Calculated properties

Q: What does HSE06 give for Ru₄Al₃Sn (Pmmm)?
A: The energy of formation is -0.68 eV per atom.

Task: estimate the r²SCAN+D3(BJ)+SOC result for Sc₂Cu₂C (R-3m) (remark: doubtful: it includes the strain energy of another functional's geometry).
Answer: energy of formation -0.22 eV per atom

Task: estimate the r2SCAN result for InYAl4 (P-3m1).
Answer: volume 19.8 Å³ per atom

Q: What does PBEsol give for Ba₄N₂HBr (R-3m) (biaxial ε∥ = +0.75%, (0001) plane)?
A: The volume is 25.8 Å³ per atom.

Task: estimate the r2SCAN result for Ba2Al3Ge (P-6m2).
Answer: density 3.936 g/cm³, mean distance to the nearest neighbour 2.940 Å, lattice constant a 4.471 Å, lattice constant c 10.44 Å and mean distance from the Ba site to its 12 nearest neighbours 3.670 Å

Task: estimate the PBEsol result for Ga₂AlB₂Sb₅ (Cm).
Answer: elastic Debye temperature 314.5 K

Q: What does WC give for InAl₂GaBAs₅ (Cm) (+3% biaxial strain in (001), no Poisson relaxation)?
A: The computed band gap is 0.51 eV.

Q: What does r2SCAN give for BaGeAs₂O₈ (C2/m) (+1% biaxial strain in (001), no Poisson relaxation)?
A: The energy relative to the unstrained cell is 1.916 meV/atom and the mean in-plane stress, positive in tension is 2.154 GPa.

In experiments on NaSbSe2 (Fm-3m), the band gap is 1.3 eV (298 K, approximate).
Q: What does PBEsol+D3(BJ) give for NaSbSe2 (R-3m)?
A: The computed smallest direct gap is 0.845 eV.

As measured, SnTe (Fm-3m) has a volume of 31.45 Å³/atom (diffraction).
Task: estimate the WC result for rhombohedral SnTe.
Answer: volume 31.2 Å³ per atom

Q: What does r2SCAN give for GaAlNP (R3m) (+1% biaxial strain in (0001), no Poisson relaxation)?
A: The energy relative to the unstrained cell is 2.400 meV/atom and the mean in-plane stress, positive in tension is 2.505 GPa.

Q: What does DSH give for ordered MgSe₀.₂₅Te₀.₇₅ (R3m) (biaxial ε∥ = -1.6%, (0001) plane)?
A: The computed smallest direct gap is 3.518 eV.

Task: estimate the r2SCAN result for SrCuNiZn₂ (Cmcm) (lattice fixed to that of SrNiAuZn₂) (remark: without LO-TO splitting).
Answer: top optical phonon 180 cm⁻¹

Task: estimate the PET-MAD-S 1.6+D3(BJ) (machine-learned potential) result for NaCaP (P-62m) (remark: without LO-TO splitting).
Answer: top optical phonon 314 cm⁻¹

Task: estimate the PBEsol result for RbLi₂Sb (R3m).
Answer: shear modulus (Hill average) 7.58 GPa, Young's modulus (Hill average) 19.81 GPa, elastic constant C11 52.81 GPa, elastic constant C12 8.07 GPa and elastic constant C13 0.71 GPa

Task: estimate the HSE06 result for Y₂SbO₂ (I4/mmm).
Answer: lowest optical phonon at the zone centre (negative if imaginary) 67.28 cm⁻¹